r2SCAN meta-GGA gives scheelite-type barium tungstate (0 0 1) a surface energy of 0.45 J/m2.
HSE06 hybrid DFT gives Ni16InTi7O32 (P-43m, #215) a volume of 10.4 Å³/atom.
rev-vdW-DF2 predicts that TlBiO2 (C2/c, #15) has a volume of 21.5 Å³/atom.
DD-r2SCANH with spin-orbit coupling predicts that CdBeSe2 (Pna21, #33) has an excess of the least direct gap over the band gap by DD-r2SCANH of 0.00 eV.
DD-r2SCANH with spin-orbit coupling predicts that InSnCl3 (R-3) has a computed band gap of 4.01 eV.
r2SCAN meta-GGA gives ZnTeO4 (P2/c, #13) a shear modulus of 67 GPa and a Young's modulus of 175 GPa.
r2SCAN meta-GGA gives Sr2ZnWO6 (P21/c) a volume of 12.5 Å³/atom. Measurements on it find a volume of 12.52 Å³/atom (diffraction).
r2SCAN meta-GGA gives lithium lead iodide (0001) (P-3, #147) a surface energy of 0.02 J/m2.
r2SCAN meta-GGA predicts that GdNiIn5 (P4/mmm) has a density of 8.35 g/cm³, an energy above competing phases of 0 meV/atom, a cohesive energy of 3.34 eV/atom and a states at Fermi level of 0.43 per eV per atom.
HSE06 hybrid DFT predicts that Cs3Bi2Cl6F3 (P-3m1, #164) has a magnetic moment of 0.00 μB/atom.
r2SCAN meta-GGA predicts that a neutral N vacancy in TaMoN (P4/nmm) (N-rich) has a formation energy of 3.36 eV.
r2SCAN meta-GGA predicts that V47WN24 (Cm, #8) has a magnetic moment of 0.00 μB/atom.
DFT (PBEsol) predicts that C54 titanium disilicide (1 1 1) (Fddd, #70) has a surface energy of 1.89 J/m2.
r2SCAN meta-GGA gives tetragonal dimanganese antimonide a volume of 18.8 Å³/atom. Experiment gives it a volume of 18.17 Å³/atom (diffraction).
r2SCAN+rVV10 gives zinc selenide (P63mc, #186) a formation energy of -0.83 eV/atom. When ZnSe (F-43m) is measured, the formation enthalpy is -164 kJ/mol (experimental value from handbooks).
HSE06 hybrid DFT predicts that MgCdSi2P4 (I-4) has a volume of 21.0 Å³/atom.
r2SCAN+rVV10 predicts that BaCo2In9 (P6/mmm, #191) has a bulk modulus of 68 GPa.
r2SCAN meta-GGA gives hexagonal Ti6Sn5 a shear modulus of 63 GPa and a Young's modulus of 158 GPa.
an optimally tuned hybrid (PBE-based, with a spin-orbit correction) predicts that CdZnTe2 (I-42d) has a computed excess of the least direct gap over the band gap, by the optimally tuned hybrid of 0.00 eV.
r2SCAN meta-GGA predicts that Zn7Pd(O2)8 (R-3, #148) has a largest atomic moment of 1.23 μB, a magnetisation of 0.00 T and a lead of parallel spins over the best other order of -2 meV per magnetic atom.
r2SCAN meta-GGA predicts that interstitial H in BaRu2Ge2 (Fddd, #70) has a binding energy of one added H atom of -0.06 eV, a volume that one added H atom takes up of 3.2 Å³ and a change of the cell's net moment with one H atom added of 0.00 μB.
r2SCAN+rVV10 gives MgGa2Al (Pnma, #62) a bulk modulus of 67 GPa.
r2SCAN+U predicts that InVO2 (C2/m) has a density of 6.32 g/cm³, an energy above competing phases of 47 meV/atom and a states at Fermi level of 0.05 per eV per atom.
G0W0 from r2SCAN (with r2SCAN's spin-orbit coupling added) predicts that ordered Mg0.25Zn0.75S (Pmn21, #31) has a computed least direct gap by G0W0 with spin-orbit coupling of 4.14 eV and a computed excess of the least direct gap over the band gap by G0W0 with spin-orbit coupling of 0.00 eV.
r2SCAN+U, at the ground state's structure gives La3Ga5HfO14 (P321) an estimated depth of Ce³⁺'s 5d level below the conduction band of 0.00 eV.
r2SCAN meta-GGA predicts that Ru3Rh (20-21) (P63/mmc, #194) has a surface energy of 2.97 J/m2.
r2SCAN+rVV10 gives the (150) surface of Mg4CdSe5 (Cmc21) a surface energy of 0.56 J/m2.
r2SCAN+rVV10 predicts that 1T-titanium ditelluride has an exfoliation energy of 21.8 meV/Å² and an exfoliation energy without the dispersion term of 6.05 meV/Å².
r2SCAN+rVV10 predicts that Zr3Fe4Si4 (0 1 2) (Immm, #71) has a surface energy of 2.42 J/m2.
r2SCAN meta-GGA gives Mg2ZnO3 (I4/mmm, #139) a density-of-states mass of the electrons of 0.32 mₑ, a density-of-states mass of the holes of 4.20 mₑ, an electrons' least distance to the next band, among the states near their edge of 4.48 eV, an electron mass in the lightest direction of 0.32 mₑ, an electron mass in the heaviest direction of 0.34 mₑ and a distance from the electrons' edge to the other spin's of 0.00 eV.
r2SCAN meta-GGA predicts that Ga5Ge (Cmmm) has a formation energy of 0.20 eV/atom.
r2SCAN meta-GGA predicts that SrTa2O6 (Pnma) has a bulk modulus of 137 GPa.